Calculated properties

Within revPBE0, magnesium zinc indium selenide (MgZn2In2Se6) (P1, No. 1) (-1% biaxial strain in the (100) plane) is found to have a theoretical band gap of 2.66 eV. the V-Nb compound VNb2 (I4/mmm, No. 139) was studied in r2SCAN, where its lowest optical phonon at the zone centre (negative if imaginary) equals 168.3 cm⁻¹. Within r2SCAN, AsMgPSn (I2_12_12_1, No. 24) (remark: without LO-TO splitting) is found to have a top optical phonon of 338 cm-1. Within HSE06, anti-NiAs-type niobium nitride (-1.5% uniaxial strain along [1-100]) is found to have a volume of 10.4 Å³/atom. Experiment gives unstrained NbN (P63/mmc) a volume of 10.55 Å³/atom (diffraction). Within HSE06, CsAg2ScP2O8 (P-3m1) is found to have an energy of formation of -2.17 eV/atom. potassium lead hafnium telluride (K2PbHfTe4) (P2/m, No. 10) was studied in r2SCAN, where its hole mass (harmonic mean over directions) equals 0.378 m_e. Within HSE06, ordered PbGe0.4Si0.6 (Imm2, No. 44) is found to have a density of states within about 0.2 eV of the Fermi level of 0.328 states/eV per atom. titanium diselenide (P6_3mc, No. 186) (-0.8% biaxial strain in the (0001) plane) was studied in rVV10 (remark: without LO-TO splitting), where its top optical phonon equals 296 cm-1.